crystal & symmetry & case & method & remark & highest phonon wavenumber at q = 0 (without LO–TO splitting) [cm-1] & measured \\
\hline
LaCuSnS3 & P21/m & -2% biaxial strain in the (001) plane & r2SCAN & doubtful: it relaxed to a cell whose proportions differ from the given one's by over 8%; without LO-TO splitting & 298 & - \\
GeO & Imm2, No. 44 & at 4 GPa & r2SCAN+rVV10 & without LO-TO splitting & 598 & - \\
In₂Al₃As₂Sb₃ & R3m, No. 160 & on the lattice of In2Ga3As2Sb3 & PBEsol & without LO-TO splitting & 350 & - \\
BaCaBiAsO₆ & R3, No. 146 & - & PBEsol & without LO-TO splitting & 650 & - \\
GaNbO₄ & I4̄, No. 82 & - & r2SCAN & without LO-TO splitting & 1031 & - \\
KOsF6 & R-3 & - & HSE06 & without LO-TO splitting & 697 & - \\
InAu₂Sb & R3̄m, No. 166 & +0.8% uniaxial strain along [1-100] & HSE06 & without LO-TO splitting & 117 & - \\
Hg2Al & Cmmm & - & r2SCAN & without LO-TO splitting & 164 & - \\
stannite Cu₂CdGeSe₄ & - & -3.6% biaxial strain in the (001) plane, other dimensions held & PET-OMAD-S (machine-learned potential) & without LO-TO splitting & 291 & unstrained Cu2CdGeSe4 (Pmn21): highest zone-centre phonon 277 cm⁻¹ (powder, 295 K, micro-Raman) \\
Cs₂PbBrI₃ & Immm, No. 71 & +0.8% biaxial strain in the (001) plane & PBEsol & without LO-TO splitting & 99 & - \\
WMo₂S₄Te₂ & Cm, No. 8 & +1% uniaxial strain along [010] & PET-OMat-S+D3(BJ) (machine-learned potential) & without LO-TO splitting & 430 & - \\
SO₃ & P2₁/c, No. 14 & +2.25% biaxial strain in the (001) plane, other dimensions held & r2SCAN+D3(BJ) & without LO-TO splitting & 1525 & - \\
Y₆C₂NO₃ & C2/m, No. 12 & - & r2SCAN & without LO-TO splitting & 562 & - \\
Mg2CdS2Se & Cmc21 & - & r2SCAN & without LO-TO splitting & 345 & - \\
Fr₂CuF₅ & P4/mmm, No. 123 & - & PBEsol & doubtful; without LO-TO splitting & 503 & - \\
Sn₃Ge₂SiN₈ & R3m, No. 160 & - & r2SCAN & without LO-TO splitting & 803 & - \\
ε-Fe & - & - & r2SCAN & without LO-TO splitting & 337 & - \\
YMn₂Ga₂C & P4/mmm, No. 123 & - & HSE06 & without LO-TO splitting & 521 & - \\
Ba₂LuPO₆ & Fm3̄m, No. 225 & on the lattice of Ba2LuSbO6 & r2SCAN & without LO-TO splitting & 603 & - \\
ScIn₄N₅ & I4̄m2, No. 119 & - & PBEsol & without LO-TO splitting & 610 & - \\
CoV & Pm3̄m, No. 221 & - & HSE06 & without LO-TO splitting & 263 & - \\
Au₃AsTe₄ & I4̄2m, No. 121 & - & r2SCAN & without LO-TO splitting & 170 & - \\
LiLa₂AuO₂Se₂ & P4̄m2, No. 115 & +0.8% biaxial strain in the (001) plane & r2SCAN & without LO-TO splitting & 433 & - \\
antiperovskite Ca₃AuN & - & +2.4% uniaxial strain along [001], other dimensions held & r2SCAN & without LO-TO splitting & 336 & - \\